With HSE, we obtain for InAlAsSb (P3m1) a calculated bandgap energy of 0.47 eV.

With r²SCAN, we obtain for α-Sn a polycrystalline Poisson's ratio ν (Hill average) of 0.258, a HV (empirical estimate) of 3.806 GPa, a longitudinal sound velocity vl (polycrystalline) of 3.724 km s⁻¹, a shear sound speed (polycrystalline) of 2.128 km s⁻¹ and a Debye characteristic temperature from elastic data of 214.4 K. When it is measured, the Debye temperature is 210 K (gray). When Sn (beta (white tin), I41/amd) is measured, the Poisson's ratio is 0.33. When Sn (body-centred tetragonal, I41/amd) is measured, the Knoop hardness is 7 kgf/mm², or 0.069 GPa. When Sn (phase not stated) is measured, the longitudinal speed of sound is 3.32 km/s (bulk (plate) velocity). When Sn (β-Sn (white), I41/amd) is measured, the transverse speed of sound is 1650 m/s (293 K).

Calculations on NiO (nickel oxide) (R-3m) with GGA-PBE yield an electron effective mass m* of 0.94 m0.

Calculations on Ga2AlAs3 (gallium aluminum arsenide) (Imm2) (under biaxial strain of +4.5% in the (001) plane, other dimensions fixed) with GFN1-xTB (tight binding) yield a lowest zone-center optical phonon frequency (negative if imaginary) of 67.09 1/cm.

Calculations on intermetallic Li2NaPb (Fm-3m) with GGA-PBEsol yield a lowest zone-center optical phonon frequency (negative if imaginary) of 132.7 1/cm.

With PBE0@PBE, we obtain for GaAlN2 (gallium aluminum nitride) (Pna2_1) a calculated minimum direct band gap of 5.061 eV.

With PET-OMat-S (machine-learned potential), we obtain for SiGe2N4 (I-42d) ((001) in-plane biaxial strain of -1.5%) a mean atomic volume of 10.8 Å³ per atom.

Calculations on HfTi5N6 (P-31m) (on the lattice of HfMo5N6) with GGA-PBE yield a calculated bandgap energy of 0.00 eV.

With GGA-PBEsol, we obtain for Ta2O5 (tantalum oxide) (I4/mmm) a mean atomic volume of 18.9 Å³ per atom. Experiment gives Ta2O5 (Pmmm) a volume of 12.73 Å³/atom (diffraction).

Calculations on Ti2SnO6 (titanium tin oxide) (C222) with r²SCAN yield an electron effective mass m* of 1.38 m0.

With WC, we obtain for WTiGe2 (tungsten titanium germanide) (Pmm2) (-1.5% uniaxial strain parallel to [001]) an electronic density of states near the Fermi level (within about 0.2 eV) of 0.427 states/eV per atom and an average vF of 5.730 10⁵ m/s.

Calculations on ZrTiO4 (zirconium titanium oxide) (I-4m2) with HSE yield a calculated minimum direct band gap of 3.903 eV. In experiments on ZrTiO4 (alloy, Pbcn), the band gap is 3.65 eV (diffuse reflectance at room temperature).

With WC, we obtain for MgH2 (magnesium hydride) (Pa-3) a mean atomic volume of 9.2 Å³ per atom. When MgH2 (P42/mnm) is measured, the volume is 10.27 Å³/atom (diffraction).

With MACE-MPA-0 (machine-learned potential), we obtain for Cu4PdNiSn2 (Pmm2) a lowest zone-center optical phonon frequency (negative if imaginary) of 78.71 1/cm.

Calculations on TiSiC2 (R3m) with GGA-PBEsol yield an orientationally averaged effective hole mass (harmonic average) of 1.355 m0.

With PET-MAD-S 1.6 (machine-learned potential), we obtain for SnPbSi6 (tin lead silicide) (R3m) (fixed SnGeSi6 cell) an isotropic shear modulus μ (Hill approximation) of 35.50 GPa, a VRH-averaged elastic modulus E of 94.80 GPa, an elastic stiffness coefficient c11 of 148.8 GPa, an elastic stiffness coefficient c12 of 76.98 GPa, an elastic stiffness coefficient c13 of 62.57 GPa and an elastic stiffness coefficient c33 of 161.5 GPa.

With MACE-MPA-0 (machine-learned potential), we obtain for Mg4GeSiO8 (F-43m) an isotropic shear modulus μ (Hill approximation) of 101.0 GPa, a VRH-averaged elastic modulus E of 249.7 GPa, an elastic stiffness coefficient c11 of 271.9 GPa, an elastic stiffness coefficient c12 of 100.8 GPa, an elastic stiffness coefficient c44 of 112.8 GPa and a polycrystalline Poisson's ratio ν (Hill average) of 0.236.

With GFN1-xTB (tight binding), we obtain for an atomically thin sheet of NbWS2Se2 an electronic density of states near the Fermi level (within about 0.2 eV) of 0.701 states/eV per atom.

With GGA-PBE, we obtain for CdHgSSe (P3m1) (remark: without LO-TO splitting) a maximum zone-center phonon frequency (no LO-TO splitting) of 232 1/cm.

Calculations on omega-phase Ti with GGA-PBE yield an electronic density of states near the Fermi level (within about 0.2 eV) of 0.965 states/eV per atom.

Calculations on RuSi2 (ruthenium silicide) (Fm-3m) with rVV10 yield a mean atomic volume of 15.7 Å³ per atom.

With LDA, we obtain for Nb2SSeTe2 (P3m1) (remark: doubtful: it includes the strain energy of another functional's geometry) an enthalpy of formation of -0.77 eV per atom.

Calculations on Fe2CoMnB2 (iron cobalt manganese boride) (Fmm2) with MACE-MPA-0 (machine-learned potential) yield a compression modulus of 174 GPa.

Calculations on Ta3Si (tantalum silicide) (P4_2/n) (-0.8% uniaxial strain parallel to [001]) with r²SCAN yield a mean atomic volume of 16.7 Å³ per atom.

With GGA-PBE, we obtain for CdPbO2 (P4/mmm) a mean atomic volume of 15.9 Å³ per atom.

With r²SCAN, we obtain for D019 LaAl3 a mean atomic volume of 22.4 Å³ per atom.

With GW (G0W0 from PBEsol), we obtain for 1T-HfSe2 (P-3m1) ((0001) in-plane biaxial strain of +2%) a calculated bandgap energy of 0.97 eV. When unstrained HfSe2 (P-3m1) is measured, the band gap is 1.1 eV.

Calculations on intermetallic PtNiGa2 (P4/mmm) with GGA-PBE (remark: without LO-TO splitting) yield a maximum zone-center phonon frequency (no LO-TO splitting) of 194 1/cm.

With PBE+D3(BJ), we obtain for W3VS7Se (P3m1) a magnetic moment per atom of 0.06 Bohr magnetons per atom.

Calculations on stishovite (SiO2) with GGA-PBEsol (remark: without LO-TO splitting) yield a maximum zone-center phonon frequency (no LO-TO splitting) of 926 1/cm. As measured, SiO2 (P42/mnm) has a highest zone-centre phonon of 967 cm⁻¹ (rutile (stishovite), Raman scattering).

With GGA-PBE, we obtain for Ba3Ti2SnO9 (barium titanium tin oxide) (Pmm2) (+0.8% uniaxial strain parallel to [100]) a longest Sn bond length in the first coordination shell of 2.117 angstrom and a mean transverse strain ε_trans of -0.244 %.

With HSE06+D3(BJ), we obtain for an atomically thin sheet of LiCuBr2 (lithium copper bromide) (in-plane uniaxial ε = +1%, ⊥ shortest lattice translation) (remark: doubtful: the reference from which the result counts may be unsound) an ionization energy of 6.75 eV.